Calculated properties

ordered Mg₀.₂₅Zn₀.₇₅O (Amm2), Al on the Zn site (Al_Zn) (site 1 of 2), 1 in every 12 substituted
functional: DFT (PBE)
lattice constant a: 3.289 Å
lattice constant b: 7.959 Å
lattice constant c: 7.867 Å
mean distance from the doped site to its 4 nearest neighbours: 1.813 Å
change in volume per atom: -0.207 %

ordered ZnS₀.₅Se₀.₅ (P4̄m2), ε_biaxial = -0.8%, strain plane (001)
functional: DFT (PBEsol)
lattice constant a: 3.857 Å
lattice constant c: 5.550 Å

CaF2-type CoSi₂
functional: DFT (PBEsol)
lattice constant a: 5.311 Å
expt.: a = 5.367 Å (CaF2 type (C1), X-ray diffraction)

Ba2Zr6BCl17 (I4/m)
functional: DFT (PBEsol)
lattice constant a: 11.49 Å
lattice constant c: 9.866 Å
expt.: a = 11.473, c = 9.881 Å (diffraction)